Simulation summary

DFT (r2SCAN) gives Cs2Rb2N9Cl [Pn-3, #201] a V/N of 22.4 Å3/atom.
r2SCAN+rVV10 predicts that Y2Re2I [P63/mmc] has a V/N of 26.0 Å3/atom.
DFT (r2SCAN) gives RhScSb [Pnma, #62] a V/N of 19.2 Å3/atom.
r2SCAN+rVV10 predicts that yttrium iodide [R-3, #148] has a V/N of 42.4 Å3/atom. Experimentally, it has a volume of 42.23 Å³/atom (293 K, diffraction).
DFT (r2SCAN) predicts that Ca3Y(BO3)3 [Amm2] has a V/N of 12.1 Å3/atom.
DFT (r2SCAN) gives LuCs2F5 [Amm2, #38] a V/N of 20.4 Å3/atom.
r2SCAN+rVV10 predicts that BaAuTeCl [P4/nmm] has a V/N of 27.9 Å3/atom.
DFT (r2SCAN) gives PtRbAs [P2_13, #198] a V/N of 26.1 Å3/atom.
r2SCAN+rVV10 predicts that Zr6PdAl [Pm-3] has a V/N of 20.5 Å3/atom.
DFT (r2SCAN) predicts that BeThBH [P3m1, #156] has a V/N of 12.5 Å3/atom.
hybrid DFT (HSE06) gives TaBa2SbO6 [R3, #146] a V/N of 16.4 Å3/atom.
DFT (r2SCAN) predicts that SmCuZnAs2 [P3m1] has a V/N of 20.0 Å3/atom.
r2SCAN+rVV10 predicts that RbPbSnH [P3m1] has a V/N of 30.4 Å3/atom.
DFT (r2SCAN) predicts that CaNi4B [P6/mmm] has a V/N of 12.2 Å3/atom. Experimentally, it has a volume of 12.68 Å³/atom (diffraction).
DFT-PBE gives AgCuBa [Pmma, #51] a V/N of 27.9 Å3/atom.
DFT (r2SCAN) gives CuSc3C4 [Immm, #71] a V/N of 11.5 Å3/atom.